Computed values

1. TaCo2B2 in I4/mmm, -1.5% biaxial strain in the (110) plane: revTPSS density of states within about 0.2 eV of the Fermi level 0.510 states/eV per atom
2. RuPt in #166: r2SCAN density of states within about 0.2 eV of the Fermi level 0.910 states/eV per atom, mean Fermi velocity 5.615 10⁵ m/s
3. PtPd2Mg in P4/mmm: PBEsol elastic Debye temperature 303.3 K
4. Cu2CdGeS3Se in #8: AM05 (remark: doubtful: it includes the strain energy of another functional's geometry) formation energy -0.4 eV per atom
5. MgScNO in #123, at 7.5 GPa: HSEsol volume 10 Å³ per atom
6. PtTeBr2 in #11, on the lattice of PtTeCl2: rVV10 (remark: without LO-TO splitting) highest zone-center phonon 210 cm⁻¹
7. YPd3Al2 in #191: PET-OMat-S (machine-learned potential) elastic constant C44 49.07 GPa, Poisson's ratio (Hill average) 0.302, longitudinal speed of sound in a polycrystal 5.099 km/s, transverse speed of sound in a polycrystal 2.714 km/s, elastic Debye temperature 346.1 K
8. 2H-MoTe2 in P63/mmc, -1% uniaxial strain along [1-100]: r²SCAN+rVV10 volume 26 Å³ per atom; vs experimental value: unstrained MoTe2 (P63/mmc): volume 24.96 Å³/atom (diffraction)
9. Cu2MgSiSeSTe2 in #8: rVV10+U hole mass (harmonic mean over directions) 0.438 m_e, shear modulus (Hill average) 21.38 GPa, Young's modulus (Hill average) 56.29 GPa, highest zone-centre vibration of the computed cell 412.6 cm⁻¹, Poisson's ratio (Hill average) 0.316, longitudinal speed of sound in a polycrystal 4.191 km/s
10. Sn4Si5Ge in #44: GFN1-xTB (tight binding) energy of mixing from Sn2Si3 and Sn2Ge3 in the Imm2 structure -43.75 meV/atom
11. Y3Sc3CuSi2 in P-62m: r2SCAN volume 23 Å³ per atom
12. RbTl3In4Se4 in Cm: AM05 (remark: doubtful: it includes the strain energy of another functional's geometry) energy of mixing from RbInSe and TlInSe in the Cmcm structure -5.135 meV/atom